Computed values

At the DFT-PBE level, rock-salt CaO (space group Fm-3m) shows a Poisson's ratio (Hill average) of 0.211, a longitudinal speed of sound in a polycrystal of 7.902 km/s, a transverse speed of sound in a polycrystal of 4.780 km/s and an elastic Debye temperature of 651.3 K. Measurements on it find a Poisson's ratio of 0.21 (isotropic average of measured elastic constants), a longitudinal speed of sound of 7.933 km/s (rock salt, 273 K, Hill average of single-crystal constants, ultrasonic pulse), a transverse speed of sound of 4.932 km/s (rock salt, 298 K, Hill average of single-crystal constants, ultrasonic pulse) and a Debye temperature of 671 K (300 K, from elastic constants).

At the DFT-PBEsol level, TiTaAl2 (space group Pmmm) shows a Poisson's ratio (Hill average) of 0.286, a longitudinal speed of sound in a polycrystal of 5.702 km/s, a transverse speed of sound in a polycrystal of 3.120 km/s and an elastic Debye temperature of 410.8 K.

According to DFT-PBEsol, rock-salt SrS (space group Fm-3m) (at 4 GPa) has a Poisson's ratio (Hill average) of 0.265, a longitudinal speed of sound in a polycrystal of 5.532 km/s, a transverse speed of sound in a polycrystal of 3.128 km/s and an elastic Debye temperature of 354.7 K.

According to DFT-PBEsol, cubic Ca3NSb (space group Pm-3m) has a Poisson's ratio (Hill average) of 0.169, a longitudinal speed of sound in a polycrystal of 5.904 km/s, a transverse speed of sound in a polycrystal of 3.728 km/s and an elastic Debye temperature of 434.1 K.

At the DFT-PBEsol level, B2 AuZn (space group Pm-3m) shows a Poisson's ratio (Hill average) of 0.418.

At the DFT-PBE level, carobbiite (KF) shows a Poisson's ratio (Hill average) of 0.260, a longitudinal speed of sound in a polycrystal of 4.607 km/s, a transverse speed of sound in a polycrystal of 2.625 km/s and an elastic Debye temperature of 320.7 K. Measurements on it find a Poisson's ratio of 0.275 (NaCl structure, polycrystal, 298 K, Voigt-Reuss-Hill average of single-crystal constants, from single-crystal elastic constants), a longitudinal speed of sound of 4.64 km/s (298 K), a transverse speed of sound of 2.587 km/s (298 K) and a Debye temperature of 335.9 K (from elastic constants, ultrasonic elastic constants at low temperature).

According to DFT (LDA), antifluorite K2Se (space group Fm-3m) has a Poisson's ratio (Hill average) of 0.307, a longitudinal speed of sound in a polycrystal of 3.637 km/s, a transverse speed of sound in a polycrystal of 1.918 km/s and an elastic Debye temperature of 196.6 K.

According to DFT-PBEsol, half-Heusler TiNiSn (space group F-43m) has a Poisson's ratio (Hill average) of 0.272, a longitudinal speed of sound in a polycrystal of 5.651 km/s, a transverse speed of sound in a polycrystal of 3.162 km/s and an elastic Debye temperature of 408.8 K. Experiment gives it a Poisson's ratio of 0.271 (half-Heusler, polycrystal, hot-pressed) and a Debye temperature of 417 K (calorimetric, low-temperature specific heat).